Calculated properties

At the PBE level, Cu2SSe (P-6m2, No. 187) (at 12 GPa) shows a calculated electronic band gap of 0.00 eV.

According to revPBE, rutile zinc difluoride has a calculated electronic band gap of 3.99 eV. Experiment gives it a band gap of 7.0 eV.

At the GW (G0W0 from PBE) level, alpha-gallia (R-3c, No. 167) (+1.5% uniaxial strain along [1-100]) shows a calculated electronic band gap of 4.40 eV. As measured, unstrained Ga2O3 (α, corundum, R-3c) has a band gap of 5.1 eV.

At the LAK level, Cd2Mg2S3Te (Pmmm) shows a calculated electronic band gap of 0.00 eV.

At the r2SCAN level, YSc2InN4 (R3m) (+0.75% biaxial strain in the (0001) plane) shows a calculated electronic band gap of 1.18 eV.

At the r2SCAN level, Li2AgGe (R-3m, No. 166) shows a calculated electronic band gap of 0.00 eV.

According to LDA, MgZn3O4 (Pm-3m, No. 221) has a calculated electronic band gap of 0.97 eV. As measured, Mg0.25Zn0.75O (alloy, wurtzite, P63mc) has a band gap of 3.8 eV (film, 300 K, optical absorption).

According to GFN1-xTB (tight binding), TaNbW2S8 (Pmm2, No. 25) has a calculated electronic band gap of 0.00 eV.

At the HSE06 level, an isolated sheet of W2Te3S shows a calculated electronic band gap of 1.76 eV.

According to HSE06@PBE, In2Ga3Al3N8 (Pm, No. 6) (Pm order with 53% unlike pairs) has a calculated electronic band gap of 2.23 eV.

According to PBEsol, Ni3AuInBi (P3m1, No. 156) has a calculated electronic band gap of 0.00 eV.

According to WC, an isolated sheet of WS2 (tungsten disulphide) has a calculated electronic band gap of 1.95 eV.

According to PBEsol, ZrPt3Si3Ge (Pm, No. 6) (-1% biaxial strain in the (001) plane) has a calculated electronic band gap of 0.00 eV.

According to r2SCAN, PdNiGeSi (P4mm, No. 99) has a calculated electronic band gap of 0.00 eV.

At the r2SCAN level, Pb2TiSnO6 (Pmm2, No. 25) (+3.6% shear strain between [010] and [001]) shows a calculated electronic band gap of 2.71 eV.

According to PBE, 2H-SiGe has a calculated electronic band gap of 0.53 eV. As measured, Si0.5Ge0.5 (alloy, amorphous) has an optical gap of 1.45 eV (film, hydrogenated a-Si,Ge:H, about 50 at.% Ge, glow discharge, Tauc plot).

At the PBE0@PBE level, wurtzite lithium fluoride (P63mc, No. 186) shows a calculated electronic band gap of 10.65 eV. As measured, LiF (NaCl structure, Fm-3m) has a band gap of 13.6 eV.

At the GW (G0W0 from PBEsol) level, SnSi2Ge3 (I-4m2, No. 119) shows a calculated electronic band gap of 0.62 eV.

At the r2SCAN+SOC level, Ti12In2TlSn (P-6m2) (+0.75% uniaxial strain along [0001]) shows a calculated electronic band gap of 0.00 eV.

At the PBE level, TlBiI4 (Cmmm) shows a calculated electronic band gap of 0.81 eV.

According to MS2, Al2PSb (P3m1, No. 156) (on the lattice of Al2PAs) (remark: doubtful: so small a gap may close between the k-points) has a calculated electronic band gap of 0.08 eV.

At the PBE level, ZrTiO4 (zirconium titanate) (P-4m2, No. 115) (at 2 GPa) shows a calculated electronic band gap of 2.35 eV. When ZrTiO4 (alloy, Pbcn) at ambient pressure is measured, the band gap is 3.65 eV (diffuse reflectance at room temperature).

At the PBEsol0 level, Hg2SSe (P-4m2) (+0.5% biaxial strain in the (001) plane) shows a calculated electronic band gap of 0.60 eV.

At the HSE06@PBE level, scheelite-type zirconium orthogermanate shows a calculated electronic band gap of 5.97 eV.